| Crystal | Space group | System | Functional | Calculated band gap [eV] | measured |
|---|---|---|---|---|---|
| Cd3STe2 | Imm2 | -2% biaxial strain in the (001) plane | DD-RSH-CAM | 1.41 | - |
| SrTiF6 | Fm-3m | - | ωB97X | 12.53 | - |
| ε1-copper germanide | No. 59 | (001) biaxial strain, ε = -1% | LDA | 0.00 | - |
| SnGeSSe | No. 11 | (001) biaxial strain, ε = +1% | optB88-vdW | 0.98 | - |
| VHfS₄ | No. 12 | - | LDA | 0.00 | - |
| Ni₂LaGe₂ | No. 139 | - | PBEsol | 0.00 | band gap 0 eV (a metal, no gap) |
| HgCd₅S₃Te₃ | No. 8 | (001) biaxial strain, ε = +0.8% | HLE17 | 1.02 | - |
| Cu₄IrTa | No. 216 | - | HSE06 | 0.00 | - |